First-principles data

## wurtzite GaN [P6_3mc], -1% axial strain in the [1-100] direction
PET-OMat-S (machine-learned potential) results
remark: without LO-TO splitting
highest optical phonon frequency at Γ: 670 1/cm
experimental value: unstrained GaN (P63mc): highest zone-centre phonon 692 cm⁻¹ (300 K, inelastic x-ray scattering)

## Ir1 Sn2 [Fm-3m], pressure: 1 GPa
PW91 results
calculated energy band gap: 0.00 eV
experimental value: Ir1 Sn2 (Fm-3m) at ambient pressure: band gap 0 eV (a metal, no gap)

## Br2 Mo1 N2 W1 [P-6m2], pressure: 10 GPa
PBE+D3(BJ) results
electronic density of states near the Fermi level (within about 0.2 eV): 0.612 states/eV per atom

## Al3 As6 Ga2 In1 [P31m]
MACE-MPA-0 (machine-learned potential) results
isotropic shear modulus μ (Hill approximation): 30.06 GPa
E_VRH: 78.58 GPa
C11: 113.4 GPa
C12: 55.38 GPa
C13: 34.80 GPa
C33: 133.9 GPa

## Cd4 S3 Se1 [P3m1]
r2SCAN results
calculated energy band gap: 1.27 eV

## As1 Mo1 Si1 [P4/nmm]
MACE-MPA-0 (machine-learned potential) results
wavenumber of the lowest-lying optical phonon at the Brillouin zone centre (negative if imaginary): 118.7 1/cm

## Nb1 Se8 W3 [Pmm2], -3% (010) biaxial strain
r2SCAN results
calculated energy band gap: 0.00 eV

## Be1 C1 Se1 Si1, 2D sheet
r2SCAN results
calculated minimum direct energy gap: 2.218 eV

## anatase TiO2 [I4_1/amd], -0.8% (100) biaxial strain
r2SCAN results
CBM effective mass: 0.62 m₀
experimental value: unstrained TiO2 (anatase, I41/amd): electron mass 1 m_e (single crystal)

## Ga1 In1 Sb2 [P3m1]
PET-OMat-S (machine-learned potential) results
wavenumber of the lowest-lying optical phonon at the Brillouin zone centre (negative if imaginary): 31.93 1/cm

## Ca1 S4 Ti2 [Fd-3m]
PBEsol results
volume per atom: 21.2 Å³/atom

## TiSiC2 [Cm], -2.4% biaxial strain in the (001) plane
PBE results
calculated energy band gap: 1.05 eV

## PbSi4C7 [P-6], at 2 GPa
HSE06@PBE results
calculated minimum direct energy gap: 0.795 eV

## O6 Sr2 Ti1 Zr1 [I4/m]
HSE06 results
calculated minimum direct energy gap: 4.166 eV

## S1 Se1 Ta1 [P-6m2]
optB88-vdW results
electronic density of states near the Fermi level (within about 0.2 eV): 0.805 states/eV per atom

## As2 Fe2 Sr1 [I4/mmm]
PBE results
calculated energy band gap: 0.00 eV

## O4 Si1 Ti1 [Pmn2_1]
MACE-MPA-0 (machine-learned potential) results
isotropic shear modulus μ (Hill approximation): 144.1 GPa
E_VRH: 359.4 GPa
ν_VRH: 0.247
polycrystalline longitudinal elastic wave velocity v_l: 10.16 km/s
aggregate shear-wave velocity V_S: 5.887 km/s
Θ_D (elastic): 924.5 K

## InSe, sheet
PBEsol results
formation energy from the elements: -0.46 eV atom⁻¹

## Sn3V2O8, sheet, +1.2% biaxial strain in its plane
r²SCAN+rVV10 results
calculated minimum direct energy gap: 2.369 eV

## Mo [Im-3m]
PBEsol results
volume per atom: 15.4 Å³/atom
experimental value: volume 15.59 Å³/atom (diffraction)

## Bi3 Sb1 Te6 [Pm]
PBE+D3(BJ) results
volume per atom: 33.1 Å³/atom

## t-ZrO2, -1.5% (100) biaxial strain
mBJ results
CBM effective mass: 1.00 m₀

## Cs2 I1 N1 Rb2 [Pm]
PBEsol results
formation energy from the elements: -0.21 eV atom⁻¹

## Ge1 Se1, 2D sheet, +2% in-plane uniaxial strain perpendicular to the shortest lattice vector
PBEsol results
in-plane lateral strain: -0.743 %

## Cd1 Mg1 O3 Sn1 [Pmm2]
LDA results
calculated energy band gap: 0.49 eV

## Au1 Ga1 Te2 [I4/mcm]
PBE results
formation energy from the elements: 0.09 eV atom⁻¹

## Ga2 N3 Y1 [P3m1]
LDA results
volume per atom: 13.2 Å³/atom

## C5 V3 W2 [I-4m2]
LDA results
formation energy from the elements: 0.27 eV atom⁻¹

## perovskite KMgH3, +0.75% (001) biaxial strain
PBEsol results
volume per atom: 12.6 Å³/atom
experimental value: unstrained KMgH3 (Pm-3m): volume 13.04 Å³/atom (diffraction)

## zinc-blende GaP
r2SCAN results
remark: doubtful: it includes the strain energy of another functional's geometry
formation energy from the elements: -0.52 eV atom⁻¹
experimental value: formation enthalpy -102.5 kJ/mol (cubic, 298 K)

## Mo1 O12 W3 [I4mm], +1.2% (001) biaxial strain
PBEsol results
remark: doubtful
m_h* (harmonic average over directions): 1.695 m₀

## Cr1 O2 Sr1 [P4/mmm]
PBEsol+U results
maximum site-projected spin moment: 3.550 Bohr magnetons